Computed values

Q: What does HSE06 hybrid DFT give for trigonal Ga4N3P (space group #156)?
A: The volume per atom is 13 Å3/atom.

Q: What does DFT (PBEsol) give for monoclinic Pb4Se3Te3Zn2 (space group #8)?
A: The avg. NN distance at the Zn site (6 neighbors) is 2.964 Å.

Task: estimate the r²SCAN+SOC result for rhombohedral BiCsF6Rb2 (space group #146) (ε_biax = -1% in the (0001) plane).
Answer: energy relative to the unstrained structure 0.713 meV/atom and average of the two in-plane principal stresses (tension taken as positive) -0.462 GPa

Task: estimate the r2SCAN meta-GGA result for B19 PdTi (space group #51).
Answer: near-Fermi-level density of states (DOS, window half-width ≈ 0.2 eV) 1.041 states/eV per atom and ⟨vF⟩ 3.311 10⁵ m/s

Q: What does r2SCAN meta-GGA give for tetragonal Br2ClCs2IPb (space group #107) (remark: doubtful: the cell and its end members may not have kept one structure)?
A: The enthalpy of mixing ΔH_mix from the I4mm end members Cs2PbBr3I and Cs2PbCl3I is 14.86 meV/atom.

Task: estimate the r2SCAN meta-GGA result for cubic BiCsK2 (space group #225).
Answer: formation energy per atom -0.5 eV per atom

Task: estimate the PET-MAD-S 1.6 (machine-learned potential) result for CuPtAg4 (space group C2/m).
Answer: formation energy per atom 0.0 eV per atom

Q: What does DFT-LDA give for orthorhombic CdHg2S2Te2Zn (space group #38)?
A: The volume per atom is 27 Å3/atom.

Q: What does r²SCAN+SOC give for trigonal F6GeLiTl (space group #149)?
A: The calculated bandgap is 5.2 eV.

Task: estimate the MACE-MPA-0 (machine-learned potential) result for trigonal AlN3PSb3 (space group #156) (remark: doubtful: it relaxed to a cell whose proportions differ from the given one's by over 8%).
Answer: bulk modulus 30 GPa

Q: What does rev-vdW-DF2 give for KRhSe2 (space group R-3m)?
A: The volume per atom is 23 Å3/atom.

Task: estimate the rVV10 result for monoclinic Hf2Se8SnTi (space group #12).
Answer: volume per atom 25 Å3/atom

Q: What does MACE-MPA-0 (machine-learned potential) give for monoclinic AsBa2SbZn (space group #11)?
A: The GH is 14.21 GPa, the VRH-averaged elastic modulus E is 36.39 GPa, the Poisson's ratio (Hill) is 0.280, the longitudinal wave velocity of the polycrystalline aggregate is 3.062 km/s, the aggregate shear-wave velocity VS is 1.692 km/s and the θD from elastic constants is 170.1 K.

Task: estimate the r2SCAN meta-GGA result for Ag5Sn (space group R32).
Answer: formation energy per atom 0.0 eV per atom

Task: estimate the DFT (PBEsol) result for Nb3Ir (space group Pm-3n).
Answer: volume per atom 17 Å3/atom
In experiments on it, the volume is 16.89 Å³/atom (diffraction).

Q: What does BEEF-vdW give for tetragonal Al2NiRh (space group #123)?
A: The near-Fermi-level density of states (DOS, window half-width ≈ 0.2 eV) is 0.561 states/eV per atom and the ⟨vF⟩ is 4.745 10⁵ m/s.

Task: estimate the DFT (PBEsol) result for tetragonal HgPbS2 (space group #115) (1 GPa).
Answer: volume per atom 29 Å3/atom

Task: estimate the WC result for Sr2FeNbO6 (space group Fm-3m) (remark: not the ground state; doubtful: it includes the strain energy of another functional's geometry).
Answer: formation energy per atom -2.6 eV per atom

Q: What does r2SCAN meta-GGA give for tetragonal MoRu3Ti4 (space group #123)?
A: The calculated bandgap is 0.0 eV.

Task: estimate the DFT (PBEsol) result for tetragonal CoMoTa2 (space group #123) (remark: without LO-TO splitting).
Answer: highest-frequency Γ mode without LO–TO splitting 252 1/cm

Q: What does DFT (PBEsol) give for monoclinic AgHgInSe3 (space group #8) (remark: without LO-TO splitting)?
A: The highest-frequency Γ mode without LO–TO splitting is 212 1/cm.

Q: What does r2SCAN meta-GGA give for tetragonal AsB4Bi3 (space group #121)?
A: The volume per atom is 19 Å3/atom.

Q: What does rMS-RPBEl give for rhombohedral Ag2SrZn (space group #160)?
A: The volume per atom is 25 Å3/atom.

Task: estimate the DFT (PBEsol) result for orthorhombic InNaNbTe4Tl (space group #23).
Answer: bulk modulus 21 GPa

Task: estimate the r2SCAN meta-GGA result for hexagonal Pt2Te (space group #194).
Answer: out-of-plane (c-axis) ρλ product 7.891 10⁻¹⁶ Ω m²

Q: What does AM05 give for MnPb (space group P213)?
A: The net magnetization is 1.9 μB/atom.

Q: What does PBEsol on HSE06 bands + SOC give for tetragonal BInN2 (space group #115) (uniaxially strained by +1.5% along [001])?
A: The spherically averaged electron mobility μn (300 K) is 748.8 cm²/Vs, the electron mobility along the stress direction at room temperature is 724.4 cm²/Vs, the average electron mobility perpendicular to the stress at room temperature is 761.0 cm²/Vs, the hole mobility μh at room temperature (averaged over directions) is 75.77 cm²/Vs, the hole mobility along the stress direction at room temperature is 71.52 cm²/Vs and the 300 K mobility of holes averaged over directions perpendicular to the stress is 77.89 cm²/Vs.

Q: What does CHGNet 0.3.0 (machine-learned potential) give for orthorhombic BHf3N2 (space group #71) (ε_biax = -0.75% in the (001) plane)?
A: The energy relative to the unstrained structure is 1.247 meV/atom and the average of the two in-plane principal stresses (tension taken as positive) is -2.255 GPa.

Task: estimate the DFT (PBEsol) result for tetragonal BiO2Sc2 (space group #139).
Answer: formation energy per atom -2.6 eV per atom

Q: What does DFT (PBEsol) give for Zr4AgAl3 (space group Pmmm)?
A: The near-Fermi-level density of states (DOS, window half-width ≈ 0.2 eV) is 0.772 states/eV per atom, the GH is 40.83 GPa, the VRH-averaged elastic modulus E is 109.2 GPa, the Poisson's ratio (Hill) is 0.337, the longitudinal wave velocity of the polycrystalline aggregate is 5.226 km/s and the aggregate shear-wave velocity VS is 2.590 km/s.

Q: What does r2SCAN meta-GGA give for hexagonal NZr (space group #189)?
A: The lowest zone-center optical phonon frequency (negative if imaginary) is 131.3 1/cm.

Q: What does PET-MAD-S 1.6 (machine-learned potential) give for hexagonal AsAuLa (space group #194)?
A: The lowest zone-center optical phonon frequency (negative if imaginary) is 23.04 1/cm.